Simulation summary

| compound | symmetry | system | theory | remark | calculated E$_g$^dir [eV] | experiment |
|---|---|---|---|---|---|---|
| In2Ga2Al3As7 | I-4m2 | on the lattice of In2Ga2Al3P7 | r2SCAN | - | 1.583 | - |
| argutite (germanium(IV) oxide) | - | at 4 GPa | PBE | - | 2.133 | GeO2 (rutile, P42/mnm) at ambient pressure: band gap 4.68 eV |
| wurtzite lithium fluoride | - | - | GW (G₀W₀@PBEsol) | - | 12.01 | LiF (Fm-3m): band gap 13.7 eV (single crystal, optical absorption) |
| rhombohedral ScIn$_3$O$_6$ | R3 | - | HSEsol | - | 3.451 | - |
| In2GaAl3P6 | P-4m2 | -3% biaxial strain in the (110) plane | HSE06@PBE | - | 2.100 | - |
| monoclinic Sn$_4$S$_7$Se | Pm | - | HSE06@PBE | - | 1.558 | - |
| trigonal YScAlN$_3$ | P3m1 | -1.2% uniaxial strain along [1-100] | HSE06 | - | 2.500 | - |
| tetragonal GaAlSb$_2$ | P-4m2 | at 4 GPa | HSE06@PBE | - | 1.277 | - |
| wurtzite HgTe | P63mc | started as Cmc21 | B3LYP | - | 0.503 | HgTe (F-43m): band gap 0 eV (a semimetal, at an unstated temperature) |
| tetragonal YLuO$_3$ | I4/mcm | on the lattice of LaLuO3 | r2SCAN | - | 2.410 | - |
| CdPbSe2 | P3m1 | - | optB88-vdW | - | 1.505 | - |
| rhombohedral MgZn$_5$O$_6$ | R3 | +1% biaxial strain in the (0001) plane | PBE | - | 1.371 | - |
| orthorhombic Ba$_2$CdHgTe$_4$ | Pmn2$_1$ | - | PBE | - | 0.944 | - |
| rhombohedral ScBi$_2$SbTe$_6$ | R3m | -1.2% biaxial strain in the (0001) plane | LDA | - | 0.560 | - |
| beta-MoSi2 | P6222 | +2% biaxial strain in the (0001) plane | r2SCAN | - | 0.548 | - |
| trigonal YSc$_2$In$_3$N$_6$ | P3m1 | +2% biaxial strain in the (0001) plane | HSE06 | - | 2.474 | - |
| RbO3Cl | R3m | - | r2SCAN | - | 5.843 | - |
| cubic Mg$_3$CTe | Pm-3m | -1.2% biaxial strain in the (001) plane | GW (G₀W₀@PBE) | - | 1.055 | - |
| trigonal potassium germanium fluoride | - | -1% uniaxial strain along [0001] | PBEsol | - | 6.049 | - |
| orthorhombic CdZnO$_2$ | Pmc2$_1$ | +0.75% biaxial strain in the (010) plane | PBE | doubtful: the gap is so narrow that the bands may be crossed or inverted | 0.087 | - |
| cubic perovskite barium zirconium oxide | - | -1.5% biaxial strain in the (001) plane | HSE06@PBE | - | 5.235 | unstrained BaZrO3 (cubic perovskite, Pm-3m): smallest direct gap 4.89 eV (UV-visible transmittance) |
| zinc blende tin monocarbide | - | -1.6% uniaxial strain along [110] | HSE06@PBE | - | 1.506 | - |
| trigonal Zn$_4$S$_3$Se | P3m1 | - | B3LYP | - | 2.985 | - |
| tetragonal Pb$_2$SnZrO$_6$ | P4/mmm | - | revTPSS | - | 2.452 | - |
| trigonal K$_2$BiAsSnS$_6$ | P3 | - | HSE06@PBE | - | 2.245 | - |
| tetragonal Au$_2$BrF | I4$_1$md | - | optB88-vdW | - | 0.775 | - |
| W2Mo2SeTe7 | Pm | -1.5% uniaxial strain along [010] | HSE06@PBE | - | 1.280 | - |
| zinc monoxide (ZnO) | - | at 5 GPa | GLLB-SC | - | 2.309 | ZnO (wurtzite, P63mc) at ambient pressure: band gap 3.37 eV (bulk) |
| trigonal GeSi$_3$C$_4$ | P3m1 | on the lattice of PbSi3C4 | HSE06 | - | 4.230 | - |
| trigonal Pb$_6$SSe$_2$Te$_3$ | P3m1 | - | rev-vdW-DF2 | - | 0.889 | - |
| hexagonal Sn$_6$SiO$_8$ | P6$_3$mc | -1% uniaxial strain along [0001] | HSE06@PBE | - | 2.588 | - |
| CaBr2 | P42/mnm | on the lattice of CaCl2 | HSE06@PBE | - | 5.811 | - |